{"formula": "K3 Ni1 O8 V2", "sg": "P-3m1", "xc": "PBE+U", "formation energy [eV per atom]": -2.1}
{"formula": "MgZn2S2Se", "sg": "P3m1", "xc": "HSE06@PBE", "theoretical smallest direct gap [eV]": 2.861}
{"formula": "Ag2 Nb1 O6 Os1", "sg": "R-3", "xc": "MACE-MPA-0 (machine-learned potential)", "bulk modulus [GPa]": 169}
{"formula": "As1 Ga1 In1 N1", "sg": "I212121", "xc": "SevenNet-0 (machine-learned potential)", "remark": "without LO-TO splitting", "highest zone-center phonon frequency [cm⁻¹]": 391}
{"formula": "Mn1 N1 V1", "sg": "I41md", "case": "+3% uniaxial strain along [100]", "xc": "CHGNet 0.3.0 (machine-learned potential)", "volume [Å³ per atom]": 10}
{"formula": "CsCl-type LiAg", "sg": "Pm-3m", "xc": "GGA-PBEsol", "remark": "doubtful", "density [g/cm³]": 6.373, "measured": "density = 5.99 g/cm³ (CsCl type)"}
{"formula": "O4 Si1 Ti1", "sg": "P2", "xc": "MACE-MPA-0+D3(BJ) (machine-learned potential)", "volume [Å³ per atom]": 17}
{"formula": "Heusler Co2FeIn", "sg": "Fm-3m", "xc": "WC", "remark": "doubtful", "density of states within about 0.2 eV of the Fermi level [states/eV per atom]": 0.321, "spin polarisation near the Fermi level [%]": 31.15}
{"formula": "Cr1 Mo1 N3 Zr1", "sg": "P3m1", "xc": "r²SCAN", "remark": "not the ground state", "density of states within about 0.4 eV of the Fermi level [states/eV per atom]": 0.372, "largest spin moment on one atom [μB]": 2.410}
{"formula": "Ca1 Li1 P1", "sg": "P-62m", "case": "+1% biaxial strain in the (0001) plane", "xc": "GGA-PBEsol", "strain normal to the (0001) plane [%]": -0.443}
{"formula": "Cr3 K1 O8", "sg": "C2/m", "case": "+1% uniaxial strain along [001]", "xc": "GGA-PBE", "mean electron effective mass [electron masses]": 1.12}
{"formula": "Cd5 S1 Se5 Zn1", "sg": "Pm", "case": "+2.4% uniaxial strain along [010]", "xc": "SevenNet-l3i5 (machine-learned potential)", "volume [Å³ per atom]": 28}
{"formula": "Al3 In3 N5 P1", "sg": "P3m1", "case": "+0.8% biaxial strain in the (0001) plane", "xc": "GGA-PBEsol", "volume [Å³ per atom]": 14}
{"formula": "Ge1 O7 Si1 Y2", "sg": "Cm", "xc": "GGA-PBEsol", "volume [Å³ per atom]": 13}
{"formula": "Ba1 Cd1 O1 Se1", "sg": "Pm", "xc": "GGA-PBE", "density [g/cm³]": 5.738, "mean distance to the nearest neighbour [Å]": 2.443, "lattice constant a [Å]": 7.160, "lattice constant b [Å]": 3.919, "lattice constant c [Å]": 14.30, "β of the conventional cell [°]": 96.07}
{"formula": "In2Ga2SSe3", "case": "sheet", "xc": "PBE+D3(BJ)", "remark": "doubtful", "ionization potential [eV]": 6.1}
{"formula": "ordered Sn0.5Ge0.5O2", "sg": "P2/c", "xc": "GGA-PBEsol", "volume [Å³ per atom]": 11}
{"formula": "Gd1 Na1 O4 Ti1", "sg": "Pbcm", "xc": "PBE+U", "volume [Å³ per atom]": 13}
{"formula": "AgAuSn6Bi2", "sg": "P2", "xc": "r²SCAN", "density of states within about 0.2 eV of the Fermi level [states/eV per atom]": 0.381}
{"formula": "O10 Ta3 V1", "sg": "Pm", "xc": "GGA-PBE", "volume [Å³ per atom]": 14}
{"formula": "Bi1 O6 Sc1 Sr2", "sg": "P4/mmm", "xc": "MACE-MPA-0 (machine-learned potential)", "formation energy [eV per atom]": -2.5}
{"formula": "zinc-blende GaP", "sg": "F-43m", "xc": "RPBE+D3", "remark": "without LO-TO splitting", "highest zone-center phonon frequency [cm⁻¹]": 348, "measured": "highest zone-centre phonon = 364.8 cm⁻¹ (far-infrared ellipsometry)"}
{"formula": "Cu3 Ni3 Sn2", "sg": "Pm", "case": "-1.5% biaxial strain in the (001) plane", "xc": "PET-OMat-S (machine-learned potential)", "energy relative to the unstrained cell [meV/atom]": 3.752, "mean in-plane stress, positive in tension [GPa]": -2.871}
{"formula": "Au1 Cs2 Cu1 O2", "sg": "C2/m", "xc": "r²SCAN", "hole mass (harmonic mean over directions) [m_e]": 0.585, "shear modulus (Hill average) [GPa]": 6.36, "Young's modulus (Hill average) [GPa]": 17.27, "Poisson's ratio (Hill average)": 0.358, "longitudinal speed of sound in a polycrystal [km/s]": 2.289}
{"formula": "ordered CuAl0.5Ga0.5S2", "sg": "I-4", "case": "-1% biaxial strain in the (001) plane", "xc": "GGA-PBE", "remark": "doubtful", "static dielectric constant": 10}
{"formula": "Cd4ZnSe4Te", "sg": "R3m", "xc": "Stillinger-Weber (force field)", "lowest optical phonon at the zone centre (negative if imaginary) [cm⁻¹]": 33.99}
{"formula": "cubic YSn3", "xc": "GGA-PBE", "mean Fermi velocity [10⁵ m/s]": 6.908, "shear modulus (Hill average) [GPa]": 14.68, "Young's modulus (Hill average) [GPa]": 40.31, "elastic constant C11 [GPa]": 62.01, "elastic constant C12 [GPa]": 48.34, "elastic constant C44 [GPa]": 24.33}
{"formula": "As2 Sc2 Se2 Zr1", "sg": "Pmmm", "case": "+3% biaxial strain in the (010) plane", "xc": "GGA-PBEsol", "longest distance from Se to its first shell of neighbours [Å]": 2.763, "strain normal to the (010) plane [%]": -0.755}
{"formula": "O6 Si2 Zr1", "sg": "C2", "case": "+1% uniaxial strain along [100]", "xc": "GGA-PBE", "longest distance from Si to its first shell of neighbours [Å]": 1.641, "mean transverse strain [%]": -0.338}
{"formula": "wolframite NiWO4", "case": "+1.2% uniaxial strain along [100]", "xc": "GGA-PBE", "longest distance from Ni to its first shell of neighbours [Å]": 2.078, "mean transverse strain [%]": -0.348}
{"formula": "Ga1 Se1", "sg": "P-6m2", "xc": "GGA-PBE", "remark": "doubtful: it includes the strain energy of another functional's geometry", "formation energy [eV per atom]": -0.6, "measured": "formation enthalpy = -159 kJ/mol, or -0.824 eV/atom (298 K)"}
{"formula": "Mo1 Se1 Te1", "sg": "P63mc", "case": "+0.8% biaxial strain in the (0001) plane", "xc": "PBE+D3(BJ)", "lowest optical phonon at the zone centre (negative if imaginary) [cm⁻¹]": 30.72}